According to r2SCANh, of the electrons alone, at long wavelengths, stannite copper zinc silicon sulfide (I-42m, #121) has a birefringence of 0.062 and a refractive index of 2.489.
According to r2SCAN, of the electrons alone, at long wavelengths, AgLa3GeS7 (P63, #173) has a birefringence of 0.007 and a refractive index of 2.591.
According to HSE06, on the structure from r2SCAN, of the electrons alone, at long wavelengths, perovskite gadolinium scandate has a birefringence of 0.049 and a refractive index of 2.051. Measurements on GdScO3 (Pnma) find a refractive index of 2.17 (film, ellipsometry at 400 nm).
According to r2SCANh, of the electrons alone, at long wavelengths, α-LiAlO2 (R-3m) has a birefringence of 0.047 and a refractive index of 1.691. When LiAlO2 (phase not stated) is measured, the refractive index is 1.6223 (at 589 nm, middle principal value).
According to r2SCAN, of the electrons alone, at long wavelengths, GeAsSe (Pnna, #52) has a birefringence of 0.398 and a refractive index of 2.951.
At the r2SCANh, of the electrons alone, at long wavelengths level, Mg3CaSiN4 (I41/a, #88) shows a birefringence of 0.062 and a refractive index of 2.101.
At the r2SCAN, of the electrons alone, at long wavelengths level, silver sulphite (P21/c, #14) shows a birefringence of 0.144 and a refractive index of 2.061.
According to HSE06, on the structure from r2SCAN+U, of the electrons alone, at long wavelengths, Y3WO7 (Cmcm) has a birefringence of 0.039 and a refractive index of 2.049.